MACE-MPA-0 (machine-learned potential) gives AuMgB4 [P6/mmm, hexagonal] a cell volume per atom of 9.8 A^3/atom.

OFR2 predicts that InAgSe2 [R3m, rhombohedral] (ordered Pm structure with 50% unlike-atom pairs) (remark: doubtful: it includes the strain energy of another functional's geometry) has an energy relative to the ordered R3m structure of 0.126 meV atom⁻¹.

Experimentally, unstrained Ni0.5Pt0.5 (alloy, Fm-3m) has an ordered moment of 0.28 μB (for Ni, magnetic diffuse neutron scattering). GGA-PBEsol gives PtNi [Pmmn] (+2% uniaxial strain along [001]) a near-Fermi-level density of states (DOS, window half-width ≈ 0.2 eV) of 1.569 states/eV per atom, an average vF of 2.481 10⁵ m/s, a spin polarisation of the electronic states near the Fermi level of -54.45 %, a highest spin moment of any atom of 0.734 Bohr magnetons, a magnetocrystalline anisotropy energy (MAE, easy axis positive) of 0.604 meV atom⁻¹ and a magnetocrystalline anisotropy constant K (K > 0 for an easy axis) of 7.453 MJ/m³.

MEAM (force field) gives Co3Cr [I4/mmm, tetragonal] a lowest zone-centre optic mode frequency (negative when imaginary) of 169.5 cm^-1.

r2SCAN+rVV10 gives PdNiNa2Cs2Se4 [Pmm2, orthorhombic] a directionally averaged hole effective mass (harmonic mean) of 1.816 m_0.

GGA-PBEsol predicts that Ti4C3Sn [R-3m] has a cell volume per atom of 12.3 A^3/atom.

GGA-PBEsol predicts that Sn4Nb [I-42m, tetragonal] has a formation energy per atom of -0.04 eV atom⁻¹.

r²SCAN gives Co2PtCuO4 [P2/m, monoclinic] a formation energy per atom of -1.09 eV atom⁻¹.